Computed values

When AsSSbTe2 in Cm is calculated with PET-OMat-S (machine-learned potential) (remark: doubtful: it relaxed to a cell whose proportions differ from the given one's by over 8%; without LO-TO splitting), the highest Γ-point phonon frequency is 304 cm-1. We ran r2SCAN on cubic HfO2 (remark: without LO-TO splitting) and found that its highest Γ-point phonon frequency is 601 cm-1. In the lab, HfO2 (P21/c) shows a highest zone-centre phonon of 773 cm⁻¹ (Raman scattering). We ran PBEsol on AsPdRu in F-43m (remark: without LO-TO splitting) and found that its highest Γ-point phonon frequency is 249 cm-1. We ran HSE06 on CoPtY2 in P4/mmm (remark: without LO-TO splitting) and found that its highest Γ-point phonon frequency is 189 cm-1. We ran PET-OMat-S (machine-learned potential) on Ga5BP4Sb2 in Pmm2 (remark: without LO-TO splitting) and found that its highest Γ-point phonon frequency is 607 cm-1. We ran PBEsol on CoGa2Ti in Cmcm (remark: without LO-TO splitting) and found that its highest Γ-point phonon frequency is 304 cm-1. We ran rVV10 on BaO4SrTl4 in P2/m (remark: without LO-TO splitting) and found that its highest Γ-point phonon frequency is 388 cm-1. We ran MACE-MPA-0 (machine-learned potential) on Fe3RuNi8 in C2/m (remark: without LO-TO splitting) and found that its highest Γ-point phonon frequency is 271 cm-1. We ran PBEsol on F2GaO8P2Sr2 in P21/c ((001)-plane biaxial strain: +1.5%, cell clamped out of plane) (remark: without LO-TO splitting) and found that its highest Γ-point phonon frequency is 1035 cm-1. When CaNi3Si2 in P6/mmm is calculated with PBEsol (remark: without LO-TO splitting), the highest Γ-point phonon frequency is 409 cm-1. When In4SnC2Te in P-6m2 is calculated with PET-MAD-S 1.6 (machine-learned potential) (remark: without LO-TO splitting), the highest Γ-point phonon frequency is 334 cm-1. We ran MACE-MPA-0 (machine-learned potential) on AlCo4GaTi2 in P4/mmm (remark: without LO-TO splitting) and found that its highest Γ-point phonon frequency is 351 cm-1.